BeHg2Se3 (Cmc21) by PBEsol => E_f -0.38 eV atom⁻¹
Ba3SrAu4Sn2 (C2) by r2SCAN => average nearest-neighbor distance around Ba (CN = 15) 3.724 Å, average nearest-neighbor distance around Sr (CN = 15) 3.697 Å
Zn2SnSiBiAs3 (P1) by PBEsol => average volume per atom 25.1 Å³ per atom
WMoTiC3 (P-6) by HSE06 (remark: without LO-TO splitting) => ω_max(Γ) 680 cm-1
Ir6Zn3ZrAl2 (Immm) by HSE06 => E_f -0.79 eV atom⁻¹
CsIrTe2 (P63/mmc) by r2SCAN => average volume per atom 30.9 Å³ per atom
ScZrRhCu (F-43m), 3 GPa by r2SCAN+D3(BJ)-ATM => average volume per atom 16.7 Å³ per atom
TiRuRhMg (F-43m) by LDA => lowest zone-center optical phonon frequency (negative if imaginary) 187.7 cm-1
K2NaAuO (P4/mmm) by PBEsol (remark: doubtful) => harmonic mean of the directional hole effective masses 1.461 mₑ
NaNCO (R3m) by PBEsol => lowest zone-center optical phonon frequency (negative if imaginary) 115.9 cm-1, mean electronic dielectric constant ε∞ 2.202, n∞ (orientational average) 1.484, birefringence (ne − no) 0.263; vs lab value: refractive index 1.389 (F5_1 type, at 589 nm, in the basal plane)
LiF (Fm-3m) by PET-OMAD-S (machine-learned potential) => B0 85 GPa; vs lab value: bulk modulus 64.3 GPa (B1 (rock salt), ultrasonic measurement)
Se (selenium) (P3221) by RS-DDH => calculated electronic band gap 2.38 eV; vs lab value: Se (grey (trigonal), P3121): band gap 1.8 eV